DFT results

* Ir4NiSi2 (R-3m), +4.5% biaxial strain in the (0001) plane, other dimensions held: r²SCAN lowest zone-center optical phonon frequency (negative if imaginary) 83.15 cm^-1
* barium zirconate (BaZrO<sub>3</sub>) (R-3c): HSE06 volume per atom 14.7 Å³/atom; vs expt.: BaZrO3 (Pm-3m): volume 14.73 Å³/atom (diffraction)
* Cs<sub>3</sub>Au<sub>2</sub>Br (P4/mmm): PBEsol volume per atom 36.9 Å³/atom
* ordered Ba<sub>0.75</sub>Ca<sub>0.25</sub>O (Pm-3m): PET-OMAD-S (machine-learned potential) volume per atom 19.4 Å³/atom
* TaW (Cmme): r²SCAN incompressibility 254 GPa
* Lu<sub>2</sub>Al<sub>2</sub>GaN<sub>5</sub> (R-3m), uniaxial strain ∥ [1-100]: -3.6%: HSE06 computed band gap 2.04 eV
* YLu<sub>2</sub>ScO<sub>6</sub> (P1): r²SCAN incompressibility 163 GPa
* Sb<sub>2</sub>Ge<sub>2</sub>O<sub>7</sub> (C2/m), at a pressure of 12 GPa: HSE06 computed band gap 2.61 eV
* Mo<sub>4</sub>GaGe (P4/mmm): r²SCAN electrical resistivity at 300 K 53.9 μΩ cm
* ordered Mg<sub>0.5</sub>Cd<sub>0.5</sub>CoO<sub>2</sub> (R3m): r2SCAN+rVV10 (remark: not the ground state) net magnetic moment μ 0.75 μB per atom
* Ba<sub>2</sub>Au<sub>4</sub>ZnGaIn<sub>2</sub> (C222), +1% isotropic strain within the (001) plane: PBEsol lowest zone-center optical phonon frequency (negative if imaginary) 23.01 cm^-1
* Ti<sub>4</sub>V (I4/m): r²SCAN lowest zone-center optical phonon frequency (negative if imaginary) -77.64 cm^-1
* Sr3Ca3CoCu2Al3 (Cm): HSE06 computed band gap 0.00 eV
* Li<sub>2</sub>CdGeSe<sub>2</sub>S<sub>2</sub> (P1): M06 computed band gap 3.85 eV
* Ca<sub>3</sub>Al<sub>4</sub>Ga<sub>2</sub> (P-62m): HSE06 (remark: doubtful) electronic density of states near the Fermi level (within about 0.2 eV) 0.275 states/eV per atom
* Zn<sub>2</sub>Cu (P4/nmm): PBEsol electronic density of states near the Fermi level (within about 0.2 eV) 0.214 states/eV per atom
* HfSSe (P3m1): evGW@r2SCAN computed band gap 1.96 eV
* ZrVI6 (P-31m), at 2 GPa: PBEsol0 (remark: not the ground state) computed band gap 2.01 eV
* Ti<sub>2</sub>Sn (P6<sub>3</sub>/mmc), at a pressure of 8 GPa: HSE06 volume per atom 17.0 Å³/atom; vs expt.: Ti2Sn (P63/mmc) at ambient pressure: volume 17.81 Å³/atom (diffraction)
* 1T-hafnium diselenide (P-3m1), strained +4.5% in shear between [1-100] and [0001]: rVV10 computed band gap 0.39 eV; vs expt.: unstrained HfSe2 (P-3m1): band gap 1.1 eV
* AuGeBi (P3m1): r²SCAN volume per atom 23.5 Å³/atom
* Na<sub>2</sub>SrPbCl<sub>6</sub> (R3): MACE-MPA-0 (machine-learned potential) c<sub>44</sub> 10.09 GPa, Voigt-Reuss-Hill Poisson ratio ν<sub>VRH</sub> 0.311, longitudinal wave velocity of the polycrystalline aggregate 3.204 km s⁻¹, polycrystalline transverse sound velocity 1.677 km s⁻¹, Debye temperature (elastic) 179.9 K
* Y<sub>2</sub>Pt<sub>6</sub>B (Fm-3m): SevenNet-l3i5 (machine-learned potential) lowest zone-center optical phonon frequency (negative if imaginary) 73.60 cm^-1
* ε-Au<sub>3</sub>In, -1.5% isotropic strain within the (001) plane: MACE-MPA-0 (machine-learned potential) strain energy 1.914 meV/atom, mean in-plane stress (negative in compression) -1.085 GPa
* Cs<sub>5</sub>CuAs<sub>2</sub> (R-3m): HSE06 hole effective mass (harmonic mean over directions) 0.865 m_e
* LiCa<sub>2</sub>AgBr<sub>6</sub> (R3), uniaxial strain ∥ [1-100]: +4.5%: sX-LDA computed band gap 4.32 eV
* WAlO<sub>4</sub> (C2/m), -2% isotropic strain within the (001) plane: r²SCAN strain energy 10.86 meV/atom, mean in-plane stress (negative in compression) -8.859 GPa
* MgSnPBi (I212121): r²SCAN (remark: without LO-TO splitting) highest optical phonon frequency at Γ 332 cm^-1
* ordered Hg<sub>0.5</sub>Zn<sub>0.5</sub>Se (Pna2<sub>1</sub>): Stillinger-Weber (force field) volume per atom 25.3 Å³/atom
* Fe3GaN (Pm-3m): r²SCAN mass per unit volume 8.270 g/cm3, mean NN distance 2.001 Å, cell parameter a 3.695 Å, mean distance between the iron site and the 2 closest atoms 1.848 Å; vs expt.: a = 3.797 Å (powder, X-ray diffraction)
* Cr3Ge (Pm-3n), -1.5% biaxial strain in the (111) plane: v2-sregTM electronic density of states near the Fermi level (within about 0.2 eV) 0.754 states/eV per atom
* Ca<sub>3</sub>Ag<sub>2</sub>Ga (P4/mmm): PBEsol electronic density of states near the Fermi level (within about 0.2 eV) 0.609 states/eV per atom